formula	space group	system	functional	remark	result	observed
YPt<sub>5</sub>Al<sub>2</sub>	I4/mmm, no. 139	(100)-oriented surface, 6.1 Å thick	optB88-vdW	-	vacuum work function 4.58 eV	-
TeI<sub>4</sub> (tellurium(IV) iodide)	P-1, no. 2	neutral Li at an interstitial site, 30-site supercell, μ_I at the I-rich limit	optB88-vdW	doubtful: it includes the strain energy of another functional's geometry	formation energy -2.12 eV	-
CoPd<sub>2</sub>	Immm, no. 71	(001)-oriented surface, 12.1 Å thick	BLYP	-	electronic DOS in a window of about ±0.2 eV centered on the Fermi energy 1.112 states/eV per atom; DOS spin polarization near E<sub>F</sub> -78.83 %; largest single-site spin moment (m<sub>max</sub>) 2.012 Bohr magnetons	-
Ca<sub>5</sub>Zn<sub>4</sub>Ga	P4/mmm, no. 123	(101)-oriented surface, 14.2 Å thick	PBEsol	-	surface energy 0.92 J/m2	-
GaAlSe<sub>3</sub>	Cmc2<sub>1</sub>, no. 36	two-dimensional crystal, 3L	HSE06+D3	-	electron affinity (EA) 3.82 eV	-
Ga<sub>2</sub>Sn<sub>2</sub>Bi	I4/mmm, no. 139	(100)-oriented surface, 7.7 Å thick	TM	doubtful: it includes the strain energy of another functional's geometry	surface energy 0.56 J/m2	-
PbZnO<sub>2</sub>	P4mm, no. 99	two-dimensional crystal, thickness 1 layer	rev-vdW-DF2	-	calculated E<sub>g</sub>^dir 1.539 eV	-
GdIn	R-3m, no. 166	-	PET-OMat-S (machine-learned potential)	-	average volume per atom 27.5 A^3/atom	GdIn (P4/mmm): volume 26.70 Å³/atom (diffraction)
Y<sub>3</sub>GaSi<sub>3</sub>	Imm2, no. 44	neutral vacancy on the Si sublattice (7-fold site), pure-element reservoirs, 35-atom supercell	PBEsol	-	formation energy 2.42 eV	-
CsVMo<sub>2</sub>O<sub>8</sub>	P-3m1, no. 164	(10-10)-oriented surface, 4.9 Å thick	HSE06	-	magnetic moment 0.17 μB per atom	-
Pd<sub>4</sub>Ag<sub>3</sub>AuZn<sub>2</sub>	Amm2, no. 38	-	SG4	-	average volume per atom 15.1 A^3/atom	-
trigonal silver fulminate (AgNCO)	-	-	PBEsol	-	a 15.64 angstrom; lattice constant c 5.676 angstrom	a = 15.427, c = 5.726 Å (trigonal, single crystal, X-ray diffraction)
LiLa<sub>2</sub>TaO<sub>6</sub>	R-3, no. 148	(11-20)-oriented surface, 11.3 Å thick	HSE06	doubtful: the cells may differ in a second way, such as a distortion that only some of them made, so their differences needn't come from the stated change	electron affinity (EA) 2.14 eV	-
CaPdZnGa	R3m, no. 160	-	PBEsol	-	electronic DOS in a window of about ±0.2 eV centered on the Fermi energy 0.502 states/eV per atom; mean carrier speed at the Fermi energy 5.789 10⁵ m/s	-
Zn<sub>3</sub>Al<sub>2</sub>Te<sub>6</sub>	R3, no. 146	-	r²SCAN	-	calculated width of the largest electronic gap close to E<sub>F</sub> 2.068 eV; calculated energy gap between occupied and unoccupied states 2.068 eV	-
Ca<sub>3</sub>SiO	Imma, no. 74	-	B3LYP	-	calculated width of the largest electronic gap close to E<sub>F</sub> 1.170 eV; calculated energy gap between occupied and unoccupied states 1.170 eV	band gap 0.87 eV (powder, diffuse reflectance)